DFT results

Formula	Symmetry	Case	Functional	Result	measured
baddeleyite (ZrO₂)	-	(010) in-plane biaxial strain of +1.6%	GW (G₀W₀@PBEsol)	computed Eg (direct) 5.340 eV	unstrained ZrO2 (monoclinic, P21/c): smallest direct gap = 5.3 eV (electron energy loss spectroscopy)
Li₂TaNbO₆	#5	-	HSE06@PBE	computed band gap 5.74 eV	-
HfZrTi₂O₈	#82	(001) in-plane biaxial strain of -1.2%	PBE	computed band gap 3.22 eV	-
Mn₂Ni₂N	#65	at a pressure of 6 GPa	optB88-vdW	DOS near EF (about ±0.2 eV) 0.741 states/eV per atom; spin polarization P close to the Fermi level -26.95 %; max. atomic spin moment ms 2.569 μ_B	-